Calculations on tetragonal Al2CuCo (P4/mmm, #123) with DFT-PBEsol yield a formation energy of -0.43 eV/atom.
Calculations on tetragonal AlNi2Pd (P4/mmm, #123) with DFT-PBEsol (remark: without LO-TO splitting) yield a highest zone-center phonon of 310 cm-1.
With SG4, we obtain for monoclinic Zn2Pd3AgCa4 (C2, #5) a volume of 21.4 Å³/atom.
Calculations on rhombohedral CaSbO3 (R-3, #148) (shear strain of +1.5% between the [11-20] and [0001] directions) with DFT-HSE06 yield a calculated band gap of 2.57 eV.
Calculations on trigonal Sc2YSe3 (P-3m1, #164) (lattice parameters set to YSc2S3 values) with DFT-r2SCAN yield a mean distance to the nearest neighbour of 2.641 Å and a mean distance from the Se site to its 6 nearest neighbours of 2.663 Å.
Calculations on orthorhombic Ta2TiZrN4 (Pmm2, #25) (biaxial ε∥ = -1%, (001) plane) with DFT-PBEsol yield a density of states within about 0.2 eV of the Fermi level of 0.359 states/eV per atom, an energy relative to the unstrained cell of 4.539 meV/atom and a mean in-plane stress, positive in tension of -6.836 GPa.
Calculations on orthorhombic Cr3V2Ti3 (Immm, #71) with DFT-PBEsol yield a formation energy of 0.03 eV/atom.
With DFT-PBEsol, we obtain for trigonal Mg2SrAs2O8 (P-3, #147) a lowest optical phonon at the zone centre (negative if imaginary) of 56.60 cm⁻¹, a mean electronic relative permittivity of 2.682, a long-wavelength refractive index (mean over directions) of 1.638 and a birefringence (extraordinary less ordinary index) of -0.003.
Calculations on monoclinic Ta4Hf3N7 (C2/m, #12) with DFT-PBEsol yield an elastic Debye temperature of 456.2 K.
Calculations on monoclinic Al2Zn4Y3 (C2/m, #12) with DFT-PBEsol (remark: without LO-TO splitting) yield a highest zone-center phonon of 305 cm-1.
Calculations on MgCd3Zn2S6 (Cm) with DFT-r2SCAN yield a volume of 22.9 Å³/atom.
Calculations on rock salt GeC (Fm-3m, #225) with DFT-PBEsol yield a density of states within about 0.2 eV of the Fermi level of 0.423 states/eV per atom, a mean Fermi velocity of 6.991 10⁵ m/s and an energy relative to the R3m structure of 786.1 meV/atom.
With DFT-HSE06, we obtain for tetragonal MnK3Cl5 (I4/mcm, #140) (FM ordering) a largest spin moment on one atom of 4.441 μB.
With EAM (force field), we obtain for hexagonal Cu3Mo (P63/mmc, #194) (remark: doubtful) an energy relative to the Pmmn structure of 52.96 meV/atom.
With DFT-r2SCAN, we obtain for tetragonal Ca2KCsP2 (P4mm, #99) a hole mass (harmonic mean over directions) of 0.837 m_e and a median energy of the optical transitions of 4.369 eV.
With DFT-PBEsol, we obtain for tetragonal Pb4CdSSe4 (I4/m, #87) a hole mass (harmonic mean over directions) of 0.239 m_e.
Calculations on In4Sb3Se (Cmmm) with DFT-PBEsol yield a density of states within about 0.2 eV of the Fermi level of 0.500 states/eV per atom.
With r2SCAN+D3(BJ)-ATM, we obtain for ZrMoSi2C4 (P3m1) (P3m1 order with 10% unlike pairs) a formation energy of 0.00 eV/atom.
Calculations on tetragonal Al2GaIn2Sb5 (I-4m2, #119) with mBEEF yield a calculated smallest direct gap of 0.563 eV.
Calculations on monoclinic Bi2Sb2Se3Te3 (Pm, #6) with DFT-r2SCAN yield a calculated band gap of 0.00 eV.
Calculations on SbNi2GaO6 (R3) with MACE-MPA-0 (machine-learned potential) yield a shear modulus (Hill average) of 82.02 GPa, a Young's modulus (Hill average) of 214.5 GPa, an elastic constant C11 of 310.2 GPa, an elastic constant C12 of 136.2 GPa, an elastic constant C13 of 121.0 GPa and an elastic constant C33 of 296.3 GPa.
With DFT-PBEsol, we obtain for Nb3Cr (C2/m) a transverse speed of sound in a polycrystal of 1.938 km/s and an elastic Debye temperature of 260.2 K.
With HSE12s, we obtain for tetragonal AgLa2LiO2S2 (P-4m2, #115) a volume of 18.2 Å³/atom.
With DFT-PBEsol, we obtain for monoclinic Pb2BaCs2Te4 (C2/m, #12) (shear strain of +1.2% between the [001] and [010] directions) a hole mass (harmonic mean over directions) of 0.997 m_e, an energy relative to the unstrained cell of 0.103 meV/atom and a shear stress of 0.084 GPa.
With MACE-MPA-0 (machine-learned potential), we obtain for trigonal TaYN2 (P3m1, #156) (P3m1 site ordering, fraction of unlike pairs = 12%) a volume of 12.4 Å³/atom.
With DFT-HSE06, we obtain for Al4MnCu (P4/mmm) (on the lattice of Ti4MnCu) a calculated band gap of 0.00 eV.
Calculations on CsCl-type YZn with DFT-PBEsol yield a density of states within about 0.2 eV of the Fermi level of 1.134 states/eV per atom, a mean Fermi velocity of 2.932 10⁵ m/s, a shear modulus (Hill average) of 35.26 GPa, a Young's modulus (Hill average) of 89.95 GPa, an elastic constant C11 of 97.06 GPa and an elastic constant C12 of 51.69 GPa. As measured, YZn (Pm-3m) has a C11 of 99.7 GPa (single crystal, single-crystal measurement) and a C12 of 46.5 GPa (single crystal, single-crystal measurement).
With HSE06+D3(BJ), we obtain for C16H16N2Te4 (P-1) a calculated band gap of 1.01 eV.
Calculations on orthorhombic PtRh5TaTi (Pmm2, #25) with DFT-r2SCAN yield an elastic Debye temperature of 459.3 K.
Calculations on BaAg2SnSe3Te (P1) (-1% biaxial strain in the (001) plane) with DFT-HSE06 yield a volume of 30.0 Å³/atom.
Calculations on quaternary Heusler CrFeCoGe (F-43m) (+1.6% biaxial strain in the (001) plane) with DFT-PBEsol yield a volume of 11.3 Å³/atom.
With DFT-r2SCAN, we obtain for V3Si5Ge (C2) a density of states within about 0.2 eV of the Fermi level of 0.545 states/eV per atom, a shear modulus (Hill average) of 154.6 GPa, a Young's modulus (Hill average) of 361.0 GPa, a Poisson's ratio (Hill average) of 0.167, a longitudinal speed of sound in a polycrystal of 8.567 km/s and a transverse speed of sound in a polycrystal of 5.416 km/s.